Calculations on β-K2SO4-type Tl2SeO4 with PBEsol (remark: it relaxed far from the starting structure) yield a bulk modulus B0 of 28 GPa.
With HSE06 with spin-orbit coupling, we obtain for IrSe2 (Pnma) (r²SCAN-relaxed geometry) a computed direct gap Eg^dir of 0.96 eV.
Calculations on perovskite KZnF3 (Pm-3m) with optB86b-vdW yield an elastic constant C33 of 134 GPa, an elastic constant C44 of 34.2 GPa and an elastic constant C66 of 34.2 GPa. Experimentally, it has a C44 of 38.1 GPa.
With HSE06, we obtain for cubic La2O3 (Ia-3) a computed direct gap Eg^dir of 5.12 eV. When La2O3 (C-form, Ia-3) is measured, the optical gap is 5.6 eV (film, onset of strong absorption, UV absorption edge).